DFT results

* barium cadmium arsenide (Ba2CdAs2) [Cmc21, orthorhombic], (100) slab, 9.1 Å thin film: WC ionization energy 3.4 eV
* lithium vanadium aluminum oxide (Li2VAlO4) [Pmmn, orthorhombic]: PBEsol magnetic moment 0.2 μB per atom
* Ga6Te3SeS2, two-dimensional structure: PBE (remark: doubtful) ionization energy 5.5 eV
* Ga2Te2Se [Cc, monoclinic]: MACE-MPA-0 (machine-learned potential) volume 31 Å³ per atom
* Al5Ga3Te2Se3S3 [P3m1]: PBE+D3(BJ) electron effective mass 0.58 electron masses
* manganese sulfide (MnS) [Fm-3m, cubic]: r²SCAN density of states within about 0.4 eV of the Fermi level 0.125 states/eV per atom, spin polarisation near the Fermi level 16.99 %, largest spin moment on one atom 4.459 μB; vs experimental value: MnS (α, Fm-3m): ordered moment = 5 μB (for Mn, low temperature, neutron diffraction)
* Ga3As2Bi [P1], Ge substituting for Ga (site 5 of 6), 1 in 12: PBEsol (remark: doubtful: it includes the strain energy of another functional's geometry) substitution energy 0.7 eV
* Ta2NbTe6 [C2/m], (010) surface, 3.6 Å film: PBEsol work function 4.8 eV
* SbAs3 [R-3m]: PET-OMat-S (machine-learned potential) volume 25 Å³ per atom
* wurtzite CdSe [P63mc]: PBE+D3(BJ) calculated band gap 0.6 eV; vs experimental value: band gap = 1.75 eV (n-type)
* tungsten phosphide (WP) [I41md, tetragonal], (100) slab, 8.0 Å thin film: PBEsol work function 4.9 eV
* chalcopyrite AgInTe2: SevenNet-0 (machine-learned potential) formation energy -0.3 eV per atom; vs experimental value: formation enthalpy = -115 kJ/mol (at 298 K, by electromotive force measurements)
* CaGeSi [Cm, monoclinic], substitutional As on the Si site (As_Si), 1-in-12 replacement: r²SCAN (remark: doubtful) density of states within about 0.4 eV of the Fermi level 0.213 states/eV per atom
* zirconium sulfide (ZrS), (110) surface slab, ~8 Å thick, outermost S replaced by Te: PBE mean distance to the nearest neighbour 2.596 Å, height between the outermost atoms 7.103 Å, distance from a replaced site to the nearest atom of the rest of the film 2.838 Å
* Lu2GaAlO6 [C2/m]: PBE hole mass (harmonic mean over directions) 2.598 m_e
* MgMn6AlGa2As3 [P-6m2, hexagonal]: PBE formation energy -0.2 eV per atom